Computed values

When tetragonal Pt8Co (#139) (at 5 GPa) is calculated with DFT-HSE06, the magnetization M is 0.55 μB per atom.

When triclinic RuLaBa2O6 (#2) (biaxial ε∥ = +1%, (100) plane) is calculated with DFT-HSE06 (remark: not the ground state), the magnetization M is 0.30 μB per atom.

We ran rVV10+SOC on orthorhombic CrTe2 (#63) and found that its magnetization M is 0.00 μB per atom. Measurements on CrTe2 (P-3m1) find a saturation moment per atom of 0.5667 μB.

When tetragonal MnPdLaGe2 (#119) (biaxial ε∥ = -1%, (110) plane) is calculated with AM05+SOC, the magnetization M is 0.76 μB per atom.

When MnHfBr6 (R-3) (on the lattice of MnPtBr6) is calculated with DFT-r2SCAN, the magnetization M is 0.00 μB per atom.

We ran DFT-PBEsol on VNi2Si2 (I4/mmm) (on the lattice of TaNi2Si2) and found that its magnetization M is 0.17 μB per atom.

When LiSrCuCl3F3 (P1) is calculated with DFT-PBEsol (remark: not the ground state), the magnetization M is 0.13 μB per atom.

When rhombohedral PtNiF6 (#148) (biaxial ε∥ = +0.75%, (10-10) plane) is calculated with DFT-HSE06, the magnetization M is 0.25 μB per atom. Experiment gives unstrained PtNiF6 (LiSbF6 type, R-3) a saturation moment per atom of 0.136 μB (4.2 K, magnetization vs 1/H).

When tetragonal RhPt2Fe (#119) (at 4 GPa) is calculated with DFT-r2SCAN, the magnetization M is 1.14 μB per atom.

When antiperovskite MgCo3C is calculated with OFR2, the magnetization M is 0.23 μB per atom.

When LaMnFeGe2 (I-4m2) (on the lattice of LaMnFeSi2) is calculated with DFT-r2SCAN (remark: doubtful: a control may not isolate what it is meant to, or may not be quite as described), the magnetization M is 1.19 μB per atom.

We ran LAK on rhombohedral IrRbF6 (#166) and found that its magnetization M is 0.25 μB per atom.

When orthorhombic AgTi (#51) is calculated with DFT-HSE06, the magnetization M is 0.75 μB per atom.

We ran DFT (LDA) on L12 PtFe3 (#221) (biaxial ε∥ = +3%, (111) plane) and found that its magnetization M is 2.07 μB per atom. Experiment gives unstrained PtFe3 (Cu3Au (L1_2) type, ordered, Pm-3m) a saturation moment per atom of 2.2 μB (extrapolated to 0 K, magnetization).

We ran MS-PBEl on L12 Ni3Au and found that its magnetization M is 0.52 μB per atom. When Ni0.75Au0.25 (alloy, Fm-3m) is measured, the saturation moment per atom is 0.32 μB (quenched solid solution, from saturation magnetisation extrapolated to 0 K).

We ran DFT-r2SCAN on Cu3Au-type Ni3Mn (uniaxial strain ε = -2% along [001]) and found that its magnetization M is 1.39 μB per atom. Measurements on unstrained Ni3Mn (Cu3Au type, Pm-3m) find a saturation moment per atom of 1.1 μB (0 K, ordered state).

We ran MS0 on rhombohedral NiLaO3 and found that its magnetization M is 0.20 μB per atom.

When quaternary Heusler MnCoNiSn (F-43m) (+1% biaxial strain in the (001) plane, other dimensions held) is calculated with DFT-HSE06, the magnetization M is 1.52 μB per atom. Experiment gives unstrained MnCoNiSn (F-43m) a saturation moment per atom of 1.2 μB (5 K, magnetisation isotherm to 50 kOe).

We ran DD-RSH-CAM on Sc3VO4Br4 (Fmm2) (at 6 GPa) and found that its magnetization M is 0.17 μB per atom.

When tetragonal NiPt4Co (#123) (uniaxial strain ε = +1.5% along [100]) is calculated with DFT (LDA), the magnetization M is 0.60 μB per atom.

When ScTiCo4 (F-43m) (on the lattice of ScHfCo4) is calculated with PBEsol+SOC, the magnetization M is 0.43 μB per atom.

When CoPd3 (Pm-3m) is calculated with DFT-HSE06, the magnetization M is 0.84 μB per atom. As measured, CoPd3 (alloy, Fm-3m) has a saturation moment per atom of 0.85 μB (magnetic induction).

We ran WC on VCr (Pm-3m) (on the lattice of VMo) and found that its magnetization M is 0.05 μB per atom.

When rhombohedral CrZnF6 (#148) is calculated with HISS, the magnetization M is 0.25 μB per atom.